Computed values

α-germanium selenide, atomically thin sheet, 1 ML; DFT (LDA); cleavage energy: 0.41 J/m2
GeSn₃Si₂N₈ [C2, #5], neutral Sn monovacancy (site 2 of 2), supercell of 28 atoms; DFT-HSE06 (remark: doubtful); calculated widest gap near the Fermi level: 0.822 eV
W₂MoS₄Se₂, neutral Se-on-W antisite (next to 4 S and 2 Se) in a sheet, supercell of 27 atoms; PW91 (remark: doubtful); electron affinity: 5.15 eV
H2NiO2 [P-3m1], under +0.75% of biaxial strain in the (0001) plane; PBEsol+U; largest spin moment on one atom: 1.721 μB; vs experiment: unstrained H2NiO2 (beta, brucite type, P-3m1): ordered moment = 2 μB (powder, for Ni, neutron diffraction)
orthorhombic PtSi [Pnma], Zn substituting for Pt, 1 in 16; DFT-PBEsol (remark: doubtful: it includes the strain energy of another functional's geometry); substitution energy: 2.10 eV
Cu₄Zn₂ZrGeS₈ [Amm2, #38]; DFT-PBEsol; mean electron mass: 0.17 m_e
Hf₂CH [R3̄m, #166], P dopant on a C site, substituted fraction x = 1/7; PET-MAD-S 1.6 (machine-learned potential); substitution energy: 0.69 eV
diamond-cubic tin, (110) surface plane, 4.7 Å thick hydrogen-passivated film; DFT (LDA); surface energy relative to the bulk and H2 molecules: 0.430 J/m²